Computed values

Formula  Space group  System  expt.  Functional  Remark  Volume per atom [A^3/atom]
LaPt2B2C  I4/mmm  -  -  DFT (PBEsol)  -  13
γ-copper(I) bromide  -  under 2 GPa pressure  CuBr (F-43m) at ambient pressure: volume 23.09 Å³/atom (diffraction)  GFN1-xTB (tight binding)  -  24
hcp magnesium  P6₃/mmc  -  volume 23.79 Å³/atom (diffraction)  DFT (PBE)  -  23
rock salt strontium sulfide  Fm-3m  +1.2% (001) biaxial strain  unstrained SrS (Fm-3m): volume 27.14 Å³/atom (diffraction)  PET-MAD-S 1.6 (machine-learned potential)  -  28
silicon carbide (SiC)  P3m1  uniaxial strain ε = +2% along [1-100]  unstrained SiC (R3m): volume 10.33 Å³/atom (diffraction)  DFT (PBEsol)  -  11
tantalum trialuminide (TaAl₃)  P4/mmm  -  TaAl3 (I4/mmm): volume 15.75 Å³/atom (293 K, diffraction)  PET-OMAD-S (machine-learned potential)  -  16
RbLuS₂  R-3m  -  volume 26.25 Å³/atom (293 K, diffraction)  DFT-LDA  -  24
RuAgPt₂  P3m1  -  -  DFT (PBEsol)  -  15
InGaN2  P-4m2  -  -  SevenNet-0 (machine-learned potential)  -  14
TaTiMo₂  Fm-3m  -  -  DFT (r2SCAN)  -  16
MgZnO₂  P4/mmm  -  -  DFT-LDA  -  9
HfTiB₄  Pmmm  -  -  DFT (PBEsol)  -  9
antifluorite sodium selenide  -  uniaxial strain ε = +1.5% along [001]  unstrained Na2Se (Fm-3m): volume 26.31 Å³/atom (diffraction)  DFT (PBEsol)  -  26
zinc blende gallium arsenide  F-43m  -  volume 22.59 Å³/atom (diffraction)  PET-OMat-S+D3(BJ) (machine-learned potential)  -  23
BeZnSeTe  R3m  -3% biaxial strain in the (0001) plane  -  DFT-LDA  -  20
BaAlSiH  P3m1  uniaxial strain ε = -1.6% along [0001]  -  revPBE+D3(BJ)  -  20
MoCu  P4/mmm  -  -  MACE-MPA-0 (machine-learned potential)  -  14
KYS₂  R-3m  -  volume 25.54 Å³/atom (293 K, diffraction)  DFT (PBEsol)  -  25
TiNbCu₂  P-6m2  -  -  DFT (PBE)  -  15
rock salt titanium nitride  Fm-3m  -  volume 9.49 Å³/atom (diffraction)  DFT (PBEsol)  -  9
Nb₂CSi  P-6m2  -  -  DFT (PBE)  -  14
K3AuO  Pm-3m  -1% biaxial strain in the (001) plane  unstrained K3AuO (Pm-3m): volume 28.78 Å³/atom (diffraction)  DFT (PBEsol)  -  28
2H-indium arsenide  -  -  InAs (F-43m): volume 27.79 Å³/atom (diffraction)  DFT (PBEsol)  -  28
hexagonal cadmium telluride  -  -  CdTe (F-43m): volume 34.01 Å³/atom (diffraction)  Stillinger-Weber (force field)  -  34
MgZnSe₂  R-3m  -  -  DFT (PBEsol)  -  19
hexagonal zinc sulfide  -  +1% (0001) biaxial strain  unstrained ZnS (P63mc): volume 19.81 Å³/atom (diffraction)  PET-OMat-S+D3(BJ) (machine-learned potential)  -  20
face-centered cubic lithium  -  -  volume 21.35 Å³/atom (diffraction)  PET-OMAD-S (machine-learned potential)  -  20
3R-tungsten diselenide  R3m  -  WSe2 (P63/mmc): volume 20.26 Å³/atom (diffraction)  rev-vdW-DF2  -  21
SnSi3  Fmm2  -0.5% biaxial strain in the (001) plane  -  DFT (PBEsol)  -  24
K₃LiBr₄  Pm-3m  -  -  DFT (PBEsol)  -  32
MgCd₅  P-62m  -  -  RPBE  doubtful: it relaxed to a cell whose proportions differ from the given one's by over 8%  22
titanium dioxide-II  Pbcn  -  TiO2 (P42/mnm): volume 10.39 Å³/atom (diffraction)  GFN1-xTB (tight binding)  -  9